Calculated properties

formula & space group & case & theory & result & observed \\
\hline
CoNiW$_2$P$_4$ & P-3m1 & - & DFT (LDA) & volume 12.8 Å³ per atom & - \\
Al$_8$C$_2$S$_7$O & Cm & -0.75% biaxial strain in the (010) plane & MS-PBEl & energy relative to the unstrained cell 0.825 meV/atom; mean in-plane stress, positive in tension -0.864 GPa & - \\
Ca$_8$Co & Fm-3m & - & DFT (LDA) & formation energy 0.04 eV per atom & - \\
antiperovskite Ba$_3$SnO & - & +3% uniaxial strain along [001] & LAK & volume 34.6 Å³ per atom & unstrained Ba3SnO (Pm-3m): volume = 32.34 Å³/atom (diffraction) \\